Simulation summary

orthorhombic Ga6AlP3As4 (Imm2), neutral arsenic antisite on the phosphorus site (site 3 of 3), supercell size: 28 atoms / LDA / calculated widest gap near the Fermi level 0.965 eV / calculated gap between filled and empty levels 0.965 eV
hexagonal FrCoF3 (P6_3/mmc), cobalt-site iron, 1 of 6 replaced / HSE06 (remark: doubtful) / calculated widest gap near the Fermi level 2.206 eV
rhombohedral barium bismuthate, bismuth-site iridium (site 2 of 2), 1 of 8 replaced / HISS / calculated widest gap near the Fermi level 1.053 eV / calculated gap between filled and empty levels 1.053 eV / net spin moment of the cell 2 μB / largest spin moment on one atom 1.173 μB
rhombohedral InGa3S4 (R3m), neutral sulfur interstitial, supercell size: 32 atoms / HISS / calculated widest gap near the Fermi level 2.221 eV / calculated gap between filled and empty levels 2.221 eV
monoclinic Mg2Pb3S3Se2 (C2/m) / HSE06 / calculated widest gap near the Fermi level 1.019 eV / calculated gap between filled and empty levels 1.019 eV
tetragonal barium stannate (I4/mcm) / HLE16 / calculated widest gap near the Fermi level 0.987 eV / calculated gap between filled and empty levels 0.987 eV; vs observed: BaSnO3 (perovskite, Pm-3m): band gap 3.1 eV
tetragonal K3H2F (I4/mmm), fluorine-site chlorine, 1 of 9 replaced / B1WC / calculated widest gap near the Fermi level 5.045 eV / calculated gap between filled and empty levels 5.045 eV
MgLa2GeO6 (R-3) / DSH / calculated widest gap near the Fermi level 7.354 eV / calculated gap between filled and empty levels 7.354 eV
Ag3AsS4 (Pmn21), Bi substituting for As, 12.5% Bi / HSE06 / calculated widest gap near the Fermi level 1.203 eV / calculated gap between filled and empty levels 1.203 eV
monoclinic Cd5SSe3Te (Cm) / N12-SX / calculated widest gap near the Fermi level 0.835 eV / calculated gap between filled and empty levels 0.835 eV
rhombohedral GeBi2Te4 (R-3m), bismuth-site phosphorus, 1 of 8 replaced / HISS / calculated widest gap near the Fermi level 0.967 eV / calculated gap between filled and empty levels 0.967 eV; vs observed: undoped GeBi2Te4 (R-3m): band gap 0.2 eV (0 K)
ScSbTe3 (Pnma), Y substituting for Sc, 12.5% Y / LDA / calculated widest gap near the Fermi level 0.648 eV / calculated gap between filled and empty levels 0.648 eV
HfGeO4 (C2/c), In substituting for Hf, 1 in 4 / HSE06 (remark: doubtful: a hybrid seldom loses a moment, so this one has probably kept a false state from its start) / calculated widest gap near the Fermi level 5.338 eV / calculated gap between filled and empty levels 0.000 eV / net spin moment of the cell 0.000 μB / largest spin moment on one atom 0.000 μB
orthorhombic Al3P2Sb (Imm2) / DSH / calculated widest gap near the Fermi level 1.486 eV / calculated gap between filled and empty levels 1.486 eV
Al4B2As3Sb3 (Cm), Se substituting for As (next to 1 B), 11.1% Se / LDA / calculated widest gap near the Fermi level 0.311 eV / calculated gap between filled and empty levels 0.000 eV
monoclinic lithium hexatitanate (C2/m), titanium-site indium (site 2 of 3), 1 of 12 replaced / r2SCAN0 (remark: doubtful) / calculated widest gap near the Fermi level 3.295 eV; vs observed: undoped Li2Ti6O13 (C2/m): band gap 3.52 eV (powder)